Simulation summary

ZrPdSn in F-43m; DFT (r2SCAN) (remark: doubtful: the cell isn't fully relaxed); volume per atom 21 Å³/atom; vs experiment: volume 21.05 Å³/atom (diffraction)
Ga4SbP4As in R3m; DFT-PBEsol; volume per atom 22 Å³/atom
YTi2TaO8 in I-4m2; r2SCAN+rVV10 (remark: doubtful: it includes the strain energy of another functional's geometry); heat of formation -3.3 eV per atom
Cu2CoSnS4 (copper cobalt tin sulfide) in I-42m; DFT-PBEsol (remark: not the ground state); density ρ 4.818 g/cm3; average nearest-neighbor distance 2.252 Å; lattice constant a 5.342 Å; lattice constant c 10.46 Å; average nearest-neighbor distance at the 4-coordinate Co site 2.203 Å; vs experiment: density 4.56 g/cm³ (tetragonal, calculated from lattice parameters, X-ray), a = 5.402, c = 10.805 Å (stannite, 300 K)
MgZnSe2 in P63mc, +1.2% equibiaxial strain in (0001); PBE0@PBE; theoretical band-gap energy 3.4 eV
TiSn3S7Se in P3m1, [11-20] axis strained uniaxially by -4.5%; hybrid DFT (HSE06); theoretical direct band gap 0.387 eV
Cd2HgTe3 in P3m1; DFT (r2SCAN); Hill-averaged shear modulus GH 14.00 GPa; VRH-averaged elastic modulus E 37.63 GPa; elastic modulus C11 63.06 GPa; elastic modulus C12 31.02 GPa; elastic modulus C13 26.86 GPa
CTe3S in Cm; rev-vdW-DF2; heat of formation 0.7 eV per atom
InBP2 in R3m; PBE+D3; volume per atom 18 Å³/atom
Al3PAsSb in P3m1; DFT-PBEsol; volume per atom 24 Å³/atom
HgZnTe2 in P3m1, using the CdZnTe2 cell parameters; PBE0; theoretical band-gap energy 1.3 eV
LiAuTe in Fddd; DFT (r2SCAN) (remark: without LO-TO splitting); top zone-centre optical mode 299 cm⁻¹